DFT results

MACE-MPA-0 (machine-learned potential) run on Cu2SSe (P3m1) finished: lowest q = 0 optical phonon frequency ν_opt (minus sign if imaginary) = -26.01 cm-1
DFT-PBEsol run on CdSnO2 (P4/nmm), at 1.5 GPa finished: volume = 19.1 Å³ per atom
PBE+D3(BJ) run on ZrSSe (P-3m1), on the lattice of SnSSe finished: mean nearest-neighbor separation = 2.613 Å, avg. NN distance at the Zr site (6 neighbors) = 2.637 Å
DFT-PBEsol run on ZrPtS4, two-dimensional crystal, +2% uniaxial strain in its plane, at right angles to a shortest lattice vector, other dimensions held finished: E_vac − E_VBM = 6.04 eV
DFT-PBEsol run on In2Al5As7 (I-4m2), +3% biaxial strain in the (110) plane, other dimensions held finished: direction-averaged hole mass m_h (harmonic mean) = 0.117 m_e, energy difference ΔE with respect to the unstrained lattice = 19.02 meV/atom, average in-plane stress (tensile positive) = 3.941 GPa
DFT-PBE run on Cu2CdZnO4 (Cm) finished: volume = 13.0 Å³ per atom
SCAN run on MgZnO2 (R3m), at 12 GPa finished: theoretical minimum direct band gap = 2.286 eV; vs observed: MgZnO2 (alloy, P63mc): band gap 4.5 eV (film)
DFT-PBE run on PbSnSbBi (R3m), on the lattice of PbSnAsBi finished: mean nearest-neighbor separation = 3.167 Å, avg. NN distance at the Sb site (4 neighbors) = 3.163 Å
PET-MAD-S 1.6 (machine-learned potential) run on zinc silicon nitride (P3m1), +3% biaxial strain in the (11-20) plane (remark: without LO-TO splitting) finished: maximum zone-center phonon frequency (no LO-TO splitting) = 979 cm-1
revPBE+SOC run on WMoS4, two-dimensional crystal finished: electron affinity = 4.09 eV
vdW-DF-cx run on Hf2MoN3 (Immm) finished: density of states within about 0.2 eV of the Fermi energy = 0.382 states/eV per atom
DFT-PBE run on InBP2 (R3m) finished: unit cell dimension a = 3.687 Å, c = 37.74 Å, ρ_calc = 4.207 g/cc, mean nearest-neighbor separation = 2.171 Å, shortest bond length from In to its first coordination sphere = 2.446 Å, maximum distance from In to its first-shell neighbors = 2.554 Å